2H-WS2 (P63/mmc), at 300 K | r²SCAN+rVV10 | κ$_L$,a: 200 W m⁻¹ K⁻¹ | b-axis lattice thermal conductivity: 200 W m⁻¹ K⁻¹ | c-axis lattice thermal conductivity: 3.9 W m⁻¹ K⁻¹ [experimental value: thermal conductivity = 124 W/(m K) (in the basal plane, 295 K), thermal conductivity = 1.7 W/(m K) (along c, 295 K)]
Ba1 O1 Sn1 Te1 (Pnma), at 600 K | r²SCAN+rVV10 | 50% quantile of the κ$_L$-weighted phonon frequency distribution for a 100 nm grain size: 35 1/cm | 90% quantile of the κ$_L$-weighted phonon frequency distribution for a 100 nm grain size: 99 1/cm